Simulation summary

Task: estimate the r2SCAN meta-GGA result for infinite-layer SrCuO2.
Answer: ρ 5.78 g/cm3, decomposition energy ΔE_d (compound minus competing phases) 9 meV per atom and atomisation energy per atom 4.77 eV/atom
Experimentally, SrCuO2 (Cmcm) has a density of 5.32 g/cm³ (single crystal, X-ray density).

Task: estimate the r2SCAN meta-GGA result for HgRh2S4 [#227].
Answer: shear modulus of elasticity 38 GPa and E-modulus 102 GPa

Q: What does r²SCANh give for Hg16Cd16O31S [#8]?
A: The calculated band-gap energy is 1.74 eV.

Task: estimate the HSE06 hybrid DFT result for Cs2SiB4O9 [#5].
Answer: calculated band-gap energy 6.45 eV

Task: estimate the r2SCAN meta-GGA result for Sc5S6 [#12].
Answer: shear modulus of elasticity 60 GPa and E-modulus 146 GPa

Q: What does r2SCAN meta-GGA give for Ba3MgIr2O9 [P63/mmc]?
A: The largest site-resolved magnetic moment is 0.34 μ_B, the net magnetization is 0.00 T, the Fermi-level spin polarization magnitude is 0.00 % and the energy of the lowest non-ferromagnetic order relative to the ferromagnetic state is -17 meV per magnetic atom.

Task: estimate the r²SCAN+rVV10 result for PdSnSe2 [#12].
Answer: ρ 6.88 g/cm3, decomposition energy ΔE_d (compound minus competing phases) 174 meV per atom, atomisation energy per atom 3.62 eV/atom and density of states at the Fermi level 0.30 per eV per atom

Task: estimate the r2SCAN meta-GGA result for Ca2CuGe2 [#12].
Answer: bulk elastic modulus 61 GPa

Task: estimate the r2SCAN meta-GGA result for Ti3AlO [#63].
Answer: ΔH_f -1.39 eV/atom

Q: What does r²SCAN+rVV10 give for beta-TaON?
A: The calculated direct band gap is 2.55 eV.
Experiment gives TaON (P21/c) a smallest direct gap of 2.67 eV (powder, optical).

Q: What does r²SCAN+D4 give for Sb2AsS2 [#12]?
A: The calculated band-gap energy is 0.41 eV.

Task: estimate the RPBE result for Cu2ZnSiTe3S(010) [#8].
Answer: RPBE ΔE_ads(*H) 0.52 eV

Task: estimate the revTPSS result for Pd4Ge [#2].
Answer: ρ 11.39 g/cm3 and density of states at the Fermi level 0.52 per eV per atom

Task: estimate the r²SCAN+rVV10 result for hcp Cd.
Answer: atomic volume 21.4 Å^3/atom
In experiments on Cd (P63/mmc), the volume is 21.59 Å³/atom (diffraction).

Q: What does r²SCAN+rVV10 give for the (11-3) surface of Tl3PbBi [C2/m]?
A: The surface energy γ is 0.43 J/m².

Task: estimate the r²SCAN+rVV10 result for chalcopyrite CdSnP2(001) (remark: may be polar).
Answer: surface energy γ 0.99 J/m²

Q: What does HSE06 hybrid DFT give for La10S19 [#86]?
A: The calculated band-gap energy is 1.37 eV.

Task: estimate the r2SCAN meta-GGA result for Sr4Cu2O7 [#12].
Answer: bulk elastic modulus 78 GPa

Q: What does B3LYP give for Pb7CrZr8O24 [#1] (remark: the magnetic order is undecided)?
A: The largest site-resolved magnetic moment is 2.94 μ_B, the net magnetization is 0.08 T and the energy of the lowest non-ferromagnetic order relative to the ferromagnetic state is 0.0 meV per magnetic atom.

Task: estimate the HSE06 hybrid DFT result for xenotime YPO4 [I41/amd].
Answer: ΔH_f -3.19 eV/atom

Task: estimate the GGA-PBEsol result for Ti5N2 [#15].
Answer: atomic volume 12.8 Å^3/atom

Task: estimate the r²SCAN+U result for In3VO6(11-23) [#148] (remark: may be polar).
Answer: surface energy γ 1.24 J/m²

Task: estimate the r²SCAN+rVV10 result for the (111) surface of Pb15WS48 [P1].
Answer: surface energy γ 0.18 J/m²

Task: estimate the r2SCAN meta-GGA result for Dy2Rh12As7 [#147].
Answer: ΔH_f -0.77 eV/atom